DFT results

Crystal  Space group  System  Method  Remark  Result  expt.
Br3Hg2Te  P2_1/c  -  HSE06+D3(BJ)  -  computed width of the largest electronic gap close to E_F 2.728 eV; computed energy separation between the highest filled and lowest empty states 2.728 eV  band gap 2.03 eV (optical absorption edge)
BaN3Cl  P21/m  -  DD-PBE0  -  computed width of the largest electronic gap close to E_F 6.789 eV; computed energy separation between the highest filled and lowest empty states 6.789 eV  -
AsGa4In2P5  P3m1  Cd dopant on a Ga site (site 2 of 4), substitution level 1/16  LDA  -  computed width of the largest electronic gap close to E_F 0.510 eV; computed energy separation between the highest filled and lowest empty states 0.000 eV  -
AlN6Sc4Y  P2/m  -  HSE06  -  computed width of the largest electronic gap close to E_F 1.174 eV; computed energy separation between the highest filled and lowest empty states 1.174 eV  -
OZn  R3m  neutral Zn vacancy defect (site 3 of 3), 24-site supercell  r²SCAN  -  computed width of the largest electronic gap close to E_F 1.297 eV; computed energy separation between the highest filled and lowest empty states 0.000 eV  undoped OZn (hexagonal): band gap 3.3 eV (298 K, direct, approximate)
Ag3S2SbSe2  C2  O dopant on a S site, substitution level 1/8  HISS+SOC  doubtful  computed width of the largest electronic gap close to E_F 1.360 eV  -
CdK2P2Rb2  R-3m  Ba dopant on a Rb site, substitution level 1/8  r2SCAN+D3(BJ)  doubtful: the cells may be in different spin or electronic states, so their differences needn't come from the stated change  computed width of the largest electronic gap close to E_F 0.885 eV  -
Sn3Ge5Se5Te3  Cm  neutral Se vacancy (site 4 of 4), 32-atom cell  LDA  -  computed width of the largest electronic gap close to E_F 0.317 eV; computed energy separation between the highest filled and lowest empty states 0.317 eV  -
zinc-blende BeSe  F-43m  C substituting for Be, 1 in 27  HSE06  -  computed width of the largest electronic gap close to E_F 1.704 eV; computed energy separation between the highest filled and lowest empty states 1.704 eV  undoped BeSe (F-43m): band gap 4.2 eV
PbC2N2S2  C2/c  -  HSE06  -  computed width of the largest electronic gap close to E_F 3.546 eV; computed energy separation between the highest filled and lowest empty states 3.546 eV  -
Bi12Cl2S19Sn3  P31m  widely separated impurity pair  MS0  -  computed width of the largest electronic gap close to E_F 0.795 eV; computed energy separation between the highest filled and lowest empty states 0.000 eV  -
CrVO4-type InO4P  Cmcm  Tl dopant on an In site, substitution level 1/6  r²SCAN  -  computed width of the largest electronic gap close to E_F 2.656 eV; computed energy separation between the highest filled and lowest empty states 2.656 eV  undoped InO4P (orthorhombic, Cmcm): band gap 4.5 eV
ilmenite-type MgGeO3  R-3  -  mBEEF  -  computed width of the largest electronic gap close to E_F 4.820 eV; computed energy separation between the highest filled and lowest empty states 4.820 eV  MgGeO3 (Pbca): optical gap 5.68 eV (polycrystal, 295 K, diffuse reflectance)
AgLaMo2O8  I-4  Zn dopant on an Ag site, substitution level 1/4  HSE06  doubtful: the run may have ended in a false, metastable or unconverged electronic or spin state  computed width of the largest electronic gap close to E_F 3.339 eV; computed energy separation between the highest filled and lowest empty states 0.000 eV; net spin magnetic moment per cell 0.500 μ_B; maximum atom-resolved spin moment 0.240 μ_B  -
Al2GaN5Sc2  R3m  -  LDA  -  computed width of the largest electronic gap close to E_F 0.951 eV; computed energy separation between the highest filled and lowest empty states 0.951 eV  -
scheelite CaO4W  -  Sn dopant on a Ca site, 25% Sn doping  mBJ  -  computed width of the largest electronic gap close to E_F 3.481 eV; computed energy separation between the highest filled and lowest empty states 3.481 eV  -